First-principles data

At the PBEsol0 level, a Se-for-S substitution (next to 1 In, 2 Mg and 1 Sc) in MgScInS<sub>4</sub> [Imma] (1 in 16) shows a computed largest energy gap near the Fermi level of 2.167 eV and a computed electronic gap between occupied and empty levels of 2.167 eV.
According to LAK, a neutral S vacancy (site 3 of 3) in Pb4SnS5 [C2/m] (30-atom cell) has a computed largest energy gap near the Fermi level of 0.515 eV and a computed electronic gap between occupied and empty levels of 0.515 eV. Measurements on undoped Pb0.8Sn0.2S (alloy, Pnma) find a band gap of 1.22 eV (295 K, diffuse reflectance).
At the PBEsol+D3 level, a neutral missing Zn atom (site 1 of 3) in MgZn<sub>7</sub>S<sub>8</sub> [P3m1] (32-atom cell) shows a computed largest energy gap near the Fermi level of 2.584 eV and a computed electronic gap between occupied and empty levels of 0.000 eV.
At the evGW0@r²SCAN level, a Ca-for-Ba substitution in Ba<sub>4</sub>O<sub>3</sub> [P-43m] (1 in 16) shows a computed largest energy gap near the Fermi level of 0.744 eV and a computed electronic gap between occupied and empty levels of 0.261 eV.
At the evGW0@r²SCAN level, a neutral Al antisite on the Sc site (site 4 of 4) in Y<sub>3</sub>Sc<sub>4</sub>AlN<sub>8</sub> [P2] (32-atom cell) shows a computed largest energy gap near the Fermi level of 1.141 eV and a computed electronic gap between occupied and empty levels of 1.141 eV.
At the HISS level, 1T-TiS2 [P-3m1] shows a computed largest energy gap near the Fermi level of 0.955 eV and a computed electronic gap between occupied and empty levels of 0.955 eV. Measurements on it find a band gap of 0.17 eV (1T).
According to DFT-HSE06, Cd<sub>3</sub>HgSe<sub>3</sub>Te [P3m1] has a computed largest energy gap near the Fermi level of 0.510 eV and a computed electronic gap between occupied and empty levels of 0.510 eV.
At the DFT (LDA) level, VAl<sub>2</sub>Cl<sub>8</sub> [C2/c] shows a computed largest energy gap near the Fermi level of 1.264 eV and a computed electronic gap between occupied and empty levels of 1.264 eV.
According to DFT-PBEsol, a Lu-for-Nb substitution in Ca<sub>2</sub>Nb<sub>2</sub>O<sub>7</sub> [Fd-3m] (1 in 8) has a computed largest energy gap near the Fermi level of 2.932 eV and a computed electronic gap between occupied and empty levels of 0.000 eV. When undoped Ca2Nb2O7 (phase not stated) is measured, the band gap is 4.3 eV (powder).
At the DFT-HSE06 level, a neutral Li-on-Mn antisite in LiMnSb [P4/nmm] (24-atom cell) (remark: doubtful: the moment doesn't fit the electron count, so bands are partly filled on this k-mesh) shows a computed largest energy gap near the Fermi level of 0.963 eV, a computed electronic gap between occupied and empty levels of 0.000 eV, a total spin magnetic moment of the cell of 4.25 μ_B and a largest on-site spin moment of 4.374 μ_B.
According to r²SCAN+D3(BJ), a neutral missing O atom (2-fold site) in Sr<sub>2</sub>Nb<sub>2</sub>O<sub>7</sub> [C2/m] (33-atom cell) has a computed largest energy gap near the Fermi level of 2.715 eV and a computed electronic gap between occupied and empty levels of 2.715 eV. Measurements on undoped Sr2Nb2O7 (layered perovskite, Cmc21) find a band gap of 4.0 eV.
According to DFT-HSE06, a Sr-for-Ba substitution in rhombohedral BaBiO<sub>3</sub> [R-3] (1 in 6) has a computed largest energy gap near the Fermi level of 1.117 eV and a computed electronic gap between occupied and empty levels of 1.117 eV.
At the DFT-HSE06 level, NaSrLaBr6 [P3] shows a computed largest energy gap near the Fermi level of 5.132 eV and a computed electronic gap between occupied and empty levels of 5.132 eV.
According to DFT-HSE06, a Hg-for-Ag substitution (site 2 of 2) in BaAg<sub>2</sub>SnS<sub>3</sub>Se [P1] (1 in 8) has a computed largest energy gap near the Fermi level of 0.791 eV and a computed electronic gap between occupied and empty levels of 0.000 eV.
At the DFT-HSE06 level, InGaBAs<sub>3</sub> [Imm2] shows a computed largest energy gap near the Fermi level of 0.711 eV and a computed electronic gap between occupied and empty levels of 0.711 eV.
According to TPSSh, Ca<sub>2</sub>GeS<sub>4</sub> [Ama2] has a computed largest energy gap near the Fermi level of 3.399 eV and a computed electronic gap between occupied and empty levels of 3.399 eV.